Calculated properties

Task: estimate the r²SCAN result for KAuAl2O4 (space group P-6m2) (1 + 1 superlattice).
Answer: volume 11 Å³ per atom

Q: What does GGA-PBEsol give for CsKTlGaPb2 (space group #25) (1 + 1 superlattice)?
A: The volume is 36 Å³ per atom.

Task: estimate the optPBE-vdW result for 1T-SnSe2 (space group P-3m1).
Answer: volume 28 Å³ per atom
Experiment gives it a volume of 25.73 Å³/atom (diffraction).

Q: What does SevenNet-0 (machine-learned potential) give for MoPt (space group #51)?
A: The volume is 15 Å³ per atom.

Q: What does r²SCAN give for Gd3GaO (space group #221)?
A: The volume is 22 Å³ per atom.

Task: estimate the r²SCAN result for ZrIr2Si (space group #63).
Answer: volume 16 Å³ per atom

Task: estimate the PET-OMat-S (machine-learned potential) result for SrMgBi (space group #139).
Answer: volume 32 Å³ per atom

Q: What does CHGNet 0.3.0 (machine-learned potential) give for CdHgSe2 (space group #115) (3 + 3 superlattice)?
A: The volume is 30 Å³ per atom.